Computed values

## rhombohedral Ga3In4P3As4 in R3m, +3% uniaxial deformation along [0001], cell otherwise fixed
PET-OMat-S (machine-learned potential) results
energy relative to the unstrained cell: 8.086 meV/atom
uniaxial stress, positive in tension: 3.285 GPa

## orthorhombic VCaO3 in Cmcm
PBEsol results
volume: 16.4 Å³ per atom

## tetragonal Au2TiHf in P4mm, pressurized to 10 GPa
mBEEF results
volume: 16.6 Å³ per atom

## orthorhombic Al4GaN5 in Immm
PBEsol results
lowest optical phonon at the zone centre (negative if imaginary): 166.6 cm⁻¹
mean electronic relative permittivity: 5.612
mean lattice thermal conductivity at 300 K: 27.97 W/(m K)
mean lattice thermal conductivity at 300 K with a single isotope of each element: 28.12 W/(m K)
long-wavelength refractive index (mean over directions): 2.369

## TiHfZn4 in F-43m, on the lattice of TiNbZn4
r2SCAN results
mean distance to the nearest neighbour: 2.638 Å
mean distance from the Hf site to its 16 nearest neighbours: 2.961 Å

## hexagonal RhAuO2 in P63/mmc
N12 results
bulk modulus: 182 GPa

## CaAlF6 in Fm-3m
vdW-DF3-opt1 results
volume: 16.4 Å³ per atom

## HfZrTiSe6 in P312
HSE06+D3(BJ) results
volume: 22.6 Å³ per atom

## cubic ZnPdRhLi in F-43m
HSE06 results
formation energy: -0.49 eV per atom

## Cr3C in Immm
PBEsol results
density of states within about 0.2 eV of the Fermi level: 1.035 states/eV per atom
mean Fermi velocity: 2.802 10⁵ m/s

## cubic Fe4TiMg in F-43m
HSE06 results
remark: doubtful
density of states within about 0.2 eV of the Fermi level: 0.570 states/eV per atom
spin polarisation near the Fermi level: -59.28 %
largest spin moment on one atom: 2.774 μB

## B2 MnNi
LDA results
volume: 11.4 Å³ per atom
experiment: volume = 13.23 Å³/atom (diffraction)